Calculated properties

Compound & Space group & Case & lab value & Theory & Result \\
\hline
Ba$_2$SnGe & Amm2 & +0.75% isotropic strain within the (001) plane & - & r²SCAN & longest distance from Ge to its first shell of neighbours 2.834 Å; strain normal to the (001) plane -0.510 % \\
SrIn2S4 & I422 & - & SrIn2S4 (Fddd): volume 25.66 Å³/atom (diffraction) & PET-MAD-S 1.6+D3(BJ) (machine-learned potential) & volume 25.6 Å³/atom \\